Simulation summary

With MACE-MPA-0+D3(BJ) (machine-learned potential), we obtain for CsLuS$_2$O$_8$ in C2/m, #12 a ΔE$_f$ of -2.4 eV atom⁻¹.

Calculations on Pb$_3$Ti$_2$SnO$_9$ in P4/mmm, #123 with DFT (PBEsol) (remark: doubtful) yield a directional harmonic mean hole mass ⟨1/m$_h$*⟩⁻¹ of 0.466 m_0.

Calculations on Bi$_2$RuFeO$_6$ in Pmm2, #25 with r2SCAN meta-GGA (remark: doubtful) yield a magnetic moment per atom of 0.3 μB/atom.

Calculations on alpha-LiAlO2 in R-3m (at 3 GPa) with DFT (PBE) (remark: without LO-TO splitting) yield a maximum zone-center phonon frequency (no LO-TO splitting) of 712 1/cm.

Calculations on silver metaniobate in Fd$\bar{3}$m, #227 with r2SCAN meta-GGA yield a mean atomic volume of 14 Å3/atom. Experiment gives AgNbO3 (Pbcm) a volume of 12.15 Å³/atom (292 K, diffraction).

With r2SCAN meta-GGA, we obtain for Pb2ZrSnO6 in Cm (remark: doubtful: it includes the strain energy of another functional's geometry) a ΔE$_f$ of -2.2 eV atom⁻¹.

Calculations on Cs$_2$Ge$_2$Cl$_3$Br$_3$ in Cm, #8 with DFT-LDA yield a softest optical mode frequency at q = 0 (negative if unstable) of 35.68 1/cm.

With PET-OMAD-S+D3(BJ) (machine-learned potential), we obtain for AlN in Fm-3m a G$_{VRH}$ of 236.6 GPa, an E$_{Hill}$ of 547.4 GPa, an E − E$_{ZB}$ of 9.73 meV atom⁻¹, a Poisson's ratio (Voigt–Reuss–Hill average) of 0.157, a longitudinal wave velocity of the polycrystalline aggregate of 11.77 km/s and a v$_t$ (polycrystal) of 7.505 km/s. In experiments on AlN (P63mc), the shear modulus is 127 GPa (ceramic, hot pressed, 1% porosity), the Poisson's ratio is 0.24 (ceramic, 298 K, hot-pressed), the longitudinal speed of sound is 10.92 km/s (single crystal, average of measured single-crystal elastic constants) and the transverse speed of sound is 6.396 km/s (single crystal, average of measured single-crystal elastic constants). In experiments on AlN (hexagonal, P63mc), the Young's modulus is 350 GPa (ceramic).

Calculations on Ba4Hf3ZrO10S2 in P4mm (+2% biaxial strain in the (001) plane) with HSE06@PBE yield a calculated E$_{gap}$ of 3.5 eV.

Calculations on SnZnSSe in P-6m2 with rev-vdW-DF2 yield a unit cell dimension a of 3.974 Å, a c lattice constant of 17.40 Å, a mass density of 4.118 g/cc and an average nearest-neighbour interatomic distance of 2.505 Å.

Calculations on InScO3 in P63/mmc with DFT (PBEsol) yield a softest optical mode frequency at q = 0 (negative if unstable) of 69.32 1/cm.

With DFT (PBE), we obtain for AgNO3 in R-3c a mass density of 4.061 g/cc, an average nearest-neighbour interatomic distance of 1.518 Å, a unit cell dimension a of 5.213 Å, a c lattice constant of 17.71 Å and a mean distance between the silver site and the 6 closest atoms of 2.494 Å. In experiments on it, a = 5.174, c = 17.018 Å (calcite type (NaNO3 structure), hexagonal cell, 483 K). In experiments on AgNO3 (Pbca), the density is 4.352 g/cm³ (292 K).

With r2SCAN meta-GGA, we obtain for CdZnS$_2$ in Ima2, #46 a unit cell dimension a of 7.963 Å, a b of 8.003 Å, a c lattice constant of 11.23 Å, a mass density of 4.489 g/cc, an average nearest-neighbour interatomic distance of 2.388 Å and a shortest S–neighbor distance in the first coordination shell of 2.314 Å.

With HSE06 hybrid DFT, we obtain for Sb$_2$SeTe$_2$ in R3m, #160 a calculated E$_{gap}$ of 0.3 eV. Experiment gives Sb2SeTe2 (R-3m) a band gap of 0.34 eV (296 K, optical transmission).

Calculations on GdCr$_6$Sn$_6$ in Cmmm, #65 with PBE+U yield a magnetic moment per atom of 0.1 μB/atom.

With rev-vdW-DF2, we obtain for Ge$_2$Ti$_2$Te$_5$ in P$\bar{3}$m1, #164 a mean atomic volume of 26 Å3/atom.

With DFT (PBE), we obtain for Pb2RuSnO6 in P4/mmm a DOS within ~0.2 eV of E$_F$ of 0.344 states/eV per atom.

With revPBE, we obtain for tin(IV) oxide in P3$_2$21, #154 (remark: doubtful) a directional harmonic mean hole mass ⟨1/m$_h$*⟩⁻¹ of 4.132 m_0.

Calculations on rutile vanadium(IV) oxide in P4$_2$/mnm, #136 with PBE+U yield a mean atomic volume of 10 Å3/atom. In the lab, it shows a volume of 9.77 Å³/atom (diffraction).

With DFT (PBE), we obtain for CGeSi$_{14}$ in P$\bar{4}$2m, #111 a mean atomic volume of 19 Å3/atom.

Calculations on MoBiI in P$\bar{6}$m2, #187 with DFT-LDA (remark: doubtful: it includes the strain energy of another functional's geometry) yield a ΔE$_f$ of 0.2 eV atom⁻¹.

With DFT-LDA, we obtain for Al$_3$InN$_4$ in Pm$\bar{3}$m, #221 (pressure: 9 GPa) a softest optical mode frequency at q = 0 (negative if unstable) of 194.9 1/cm and an orientationally averaged electronic relative permittivity ε$_r$,∞ of 5.772.

With r2SCAN meta-GGA, we obtain for rock-salt magnesium monosulfide a bulk modulus of 81 GPa. Measurements on it find a bulk modulus of 78.9 GPa.

Calculations on HfSi$_2$N$_4$ in Pm, #6 (-3% axial strain along [010] at fixed cross-section) with DFT-LDA yield an average nearest-neighbour interatomic distance of 1.769 Å, a shortest Si–neighbor distance in the first coordination shell of 1.695 Å and a maximum distance from Si to its first-shell neighbors of 1.816 Å.